{"compound": "TiNb₃S₈", "space_group": "No. 10", "method": "vdW-DF-cx", "formation enthalpy [eV/atom]": -1.19}
{"compound": "CsF", "space_group": "No. 194", "experiment": "CsF (Fm-3m): volume = 27.11 Å³/atom (diffraction)", "method": "DFT (r2SCAN)", "mean atomic volume [Å³ per atom]": 26.7}